formula & symmetry & case & method & remark & result & experiment \\
\hline
Cu$_2$CdGeSe$_4$ (copper cadmium germanium selenide) & I$\bar{4}$2m, tetragonal & same cell size and shape as Cu$_2$CdSnSe$_4$ & DFT (r2SCAN) & - & mean nearest-neighbour (NN) spacing 2.486 Å; avg. NN distance at the Ge site (4 neighbors) 2.449 Å & - \\
cesium silver bismuth chloride double perovskite & Fm$\bar{3}$m, cubic & - & DFT (r2SCAN) & - & mean atomic volume 31.6 Å³ per atom & volume 31.43 Å³/atom (293 K, diffraction) \\
cubic CsCdCl3 & Pm-3m & - & DFT (LDA) & - & theoretical band gap E$_g$ 1.60 eV & CsCdCl3 (P63/mmc): optical gap 4.75 eV (optical absorption) \\
Al3GaO4 & P1 & +2.4% uniaxial strain along [001] & SCAN+rVV10 & - & strain energy E$_s$ 3.520 meV/atom; uniaxial stress (tension positive) 3.326 GPa & - \\
CaRh$_3$InGe & P$\bar{6}$m2, hexagonal & - & DFT (PBEsol) & - & lowest zone-center optical phonon frequency (negative if imaginary) -28.41 1/cm & - \\
CrAs$_2$ (chromium diarsenide) & Pnnm, orthorhombic & - & PBEsol+SOC & not the ground state & theoretical band gap E$_g$ 0.00 eV & - \\
B$_4$NP$_2$As & Pm, monoclinic & - & PET-MAD-S 1.6 (machine-learned potential) & - & Debye temperature from elastic constants 769.4 K & - \\
GdYO$_2$F$_2$ & C2/m, monoclinic & - & DFT (LDA) & - & largest on-site spin moment 6.885 μB & - \\
BaPbBiTaO$_6$ & Cm, monoclinic & - & DFT (LDA) & - & mean atomic volume 14.9 Å³ per atom & - \\
Sn$_3$SiCGe$_3$ & Amm2, orthorhombic & - & hybrid DFT (HSE06) & - & mean atomic volume 23.7 Å³ per atom & - \\
Mo$_6$RhNi & Pm$\bar{3}$, cubic & - & hybrid DFT (HSE06) & - & ΔH$_f$ 0.11 eV atom⁻¹ & - \\
Mg$_2$CdZn$_2$S$_5$ & I$\bar{4}$m2, tetragonal & under biaxial strain of -1.5% in the (001) plane & DFT (r2SCAN) & - & lowest zone-center optical phonon frequency (negative if imaginary) 46.37 1/cm; mean clamped-ion dielectric constant 4.704; zero-frequency electronic refractive index (directional average) 2.169; double refraction (n$_e$ − n$_o$) -0.001 & - \\
Sn$_2$Te & P6$_3$/mmc, hexagonal & same cell size and shape as Pt$_2$Te & DFT (r2SCAN) & - & theoretical band gap E$_g$ 0.00 eV & - \\
alpha-BaZrP2O8 & C2/m & - & hybrid DFT (HSE06) & - & ΔH$_f$ -2.99 eV atom⁻¹ & - \\
Y$_3$Si$_2$ & R$\bar{3}$m, rhombohedral & - & HSE06+D3(BJ) & - & mean atomic volume 28.0 Å³ per atom & - \\
AuAg$_2$Zn & P4/mmm, tetragonal & same cell size and shape as AuCu$_2$Zn & MN12-SX & - & density of states within about 0.2 eV of the Fermi energy 0.215 states/eV per atom; average Fermi velocity 13.30 10⁵ m/s & - \\
B-tantalum pentoxide & - & - & r²SCAN+D3(BJ) & - & mean atomic volume 11.9 Å³ per atom & Ta2O5 (Pmmm): volume 12.73 Å³/atom (diffraction) \\
Ta$_2$PdSb$_3$ & P$\bar{4}$m2, tetragonal & - & DFT (PBEsol) & - & mean atomic volume 19.9 Å³ per atom & - \\
Al$_4$NP$_2$As & R3m, rhombohedral & - & DFT (PBEsol) & - & mean atomic volume 18.3 Å³ per atom & - \\
YNi$_3$Mn$_2$ & P6/mmm, hexagonal & - & hybrid DFT (HSE06) & without LO-TO splitting & highest Γ-point phonon frequency 293 1/cm & - \\
In$_3$Al$_2$P$_3$As$_2$ & R3m, rhombohedral & - & DFT (PBEsol) & - & theoretical minimum direct energy gap 0.634 eV & - \\
RbKCa$_2$Sb$_2$ & P4mm, tetragonal & - & DFT (PBEsol) & doubtful & reciprocal of the direction-averaged inverse hole effective mass 2.544 m₀ & - \\
YPt & Pm$\bar{3}$m, cubic & - & DFT (r2SCAN) & - & electron mean free path at 300 K 8.920 nm & - \\
Fe2P-type Pd$_2$Ge & - & under biaxial strain of +2% in the (0001) plane & r²SCAN+SOC & - & mean atomic volume 15.1 Å³ per atom & - \\